First-principles data

formula, space group, case, experiment, method, remark, result
MnCoNi₆, No. 123, "ε_[001] = -3%, uniaxial", -, PBE, -, unit cell dimension a 3.586 angstrom; c-axis lattice parameter 6.899 angstrom; crystallographic density Dx 8.723 g/cc; ⟨dNN⟩ 2.474 angstrom; shortest Ni–X distance (X in the first shell) 2.460 angstrom; largest Ni–ligand distance in the first coordination shell 2.536 angstrom
Cd₅SeTe₄, No. 160, -, -, PBEsol, -, CBM effective mass 0.05 m_0
2H-GaP, -, "ε_[0001] = -2.4%, uniaxial", "GaP (P63mc): a = 3.839, c = 6.34 Å (nanostructure, powder X-ray diffraction); unstrained GaP (zincblende, F-43m): density 4.13 g/cm³ (300 K)", PBEsol, -, unit cell dimension a 3.847 angstrom; c-axis lattice parameter 6.164 angstrom; crystallographic density Dx 4.234 g/cc; ⟨dNN⟩ 2.331 angstrom; shortest P–X distance (X in the first shell) 2.331 angstrom; largest P–ligand distance in the first coordination shell 2.345 angstrom
Cd₅MnSe₂Te₄, No. 8, -, -, LDA, doubtful: it includes the strain energy of another functional's geometry, formation enthalpy -0.26 eV atom⁻¹
W₂CoPt, No. 25, -, -, WC, -, D(E) averaged from about 0.2 eV below to about 0.2 eV above EF 0.575 states/eV per atom; mean Fermi speed 4.439 10⁵ m/s
VNbAs2Cl2, P2/m, +2% biaxial strain in the (010) plane, -, PBEsol, "doubtful: the average over energy may be far from the value at the Fermi level itself, and can even change the other way", D(E) averaged from about 0.4 eV below to about 0.4 eV above EF 0.444 states/eV per atom
rutile-type SiO₂, -, -, -, BKS (force field), -, energy relative to anatase 39.58 meV/atom
As2Te3, -, "sheet, +1.6% biaxial strain in its plane", -, r²SCAN+D3(BJ), -, computed bandgap 0.68 eV
TiTaNbN₃, No. 5, -, -, PBEsol, -, D(E) averaged from about 0.4 eV below to about 0.4 eV above EF 0.421 states/eV per atom
GeSiC₂, No. 115, -, -, GFN1-xTB (tight binding), -, hole effective mass (harmonic mean over directions) 0.654 m_0
Ta₅NbV₂C₈, No. 10, "ε_[100] = +1%, uniaxial", -, PET-MAD-S 1.6 (machine-learned potential), -, energy relative to the unstrained structure 1.115 meV/atom; uniaxial stress (tension positive) 3.368 GPa
IrPtAl2, P4/mmm, +1% biaxial strain in the (001) plane, -, SevenNet-0 (machine-learned potential), -, lowest zone-centre optic mode frequency (negative when imaginary) 14.27 cm-1
Sn2HfS6, P-3m1, -2% biaxial strain in the (0001) plane, -, PBEsol, -, hole effective mass (harmonic mean over directions) 0.354 m_0
BaTiO3, Amm2, -, highest zone-centre phonon 532 cm⁻¹ (Raman scattering), PBE, without LO-TO splitting, highest-frequency Γ mode without LO–TO splitting 542 cm-1
WMoO₆, -, "2D sheet, isotropic in-plane strain of -1.6%", -, PBEsol, doubtful: the gap is so narrow that the bands may be crossed or inverted, computed Eg^dir 0.925 eV
cubic SrF₂, No. 225, +0.5% isotropic strain within the (110) plane, unstrained SrF2 (Fm-3m): volume 15.54 Å³/atom (diffraction), PBE, -, V/N 16.8 A^3/atom
Rh₄Ti₃Al, No. 229, -, -, LDA, doubtful: it includes the strain energy of another functional's geometry, formation enthalpy -0.83 eV atom⁻¹
Ta2MoCo9, R-3m, -0.8% uniaxial strain along [0001], -, r²SCAN, -, D(E) averaged from about 0.4 eV below to about 0.4 eV above EF 0.821 states/eV per atom
wurtzite SiGe, No. 186, +1.2% isotropic strain within the (0001) plane, -, Tersoff (force field), -, V/N 21.7 A^3/atom
Co3Pd2Ni2, R3m, +1.6% biaxial strain in the (0001) plane, -, PET-OMat-S (machine-learned potential), -, energy relative to the unstrained structure 7.130 meV/atom; average in-plane stress (σxx + σyy)/2 (tensile > 0) 5.590 GPa
brunogeierite (GeFe₂O₄), -, -, volume 10.63 Å³/atom (diffraction), SevenNet-l3i5 (machine-learned potential), -, V/N 11.1 A^3/atom
TiZrMo₄N₆, No. 156, -, -, PBE, -, D(E) averaged from about 0.4 eV below to about 0.4 eV above EF 0.414 states/eV per atom
Pb₂BiTaO₆, No. 123, 6 GPa, -, PBE, -, unit cell dimension a 4.199 angstrom; c-axis lattice parameter 8.446 angstrom; crystallographic density Dx 10.04 g/cc; ⟨dNN⟩ 2.221 angstrom; shortest O–X distance (X in the first shell) 1.935 angstrom; largest O–ligand distance in the first coordination shell 2.100 angstrom
TaNbN₂, No. 40, -, -, SevenNet-l3i5 (machine-learned potential), -, formation enthalpy -1.15 eV atom⁻¹
LiAg, No. 221, constrained to the MgAg lattice, -, PBE+SOC, -, D(E) averaged from about 0.2 eV below to about 0.2 eV above EF 0.297 states/eV per atom
AgAlO₂, No. 107, 8 GPa, "AgAlO2 (β, cristobalite type) at ambient pressure: band gap 2.83 eV", HSE06, -, computed bandgap 0.00 eV
CaFe4O8, R-3m, -, -, optB86b-vdW, -, D(E) averaged from about 0.4 eV below to about 0.4 eV above EF 0.684 states/eV per atom; degree of spin polarisation around EF -98.97 %; maximum spin magnetic moment on a single atom 1.435 Bohr magnetons
HfMoGe2, Immm, -, -, MACE-MPA-0 (machine-learned potential), -, V/N 17.1 A^3/atom
Al₄PAs₃, No. 215, -, -, GFN1-xTB (tight binding), without LO-TO splitting, highest-frequency Γ mode without LO–TO splitting 387 cm-1
CdCl2-type NiCl₂, No. 166, -, ordered moment 2.11 μB (for Ni), r²SCAN, -, maximum spin magnetic moment on a single atom 1.561 Bohr magnetons
MnFeNi₂, No. 47, -, -, WC, not the ground state, computed bandgap 0.00 eV
TiNi, No. 129, +1% isotropic strain within the (001) plane, unstrained TiNi (P21/m): volume 13.73 Å³/atom (diffraction), LDA, -, V/N 12.8 A^3/atom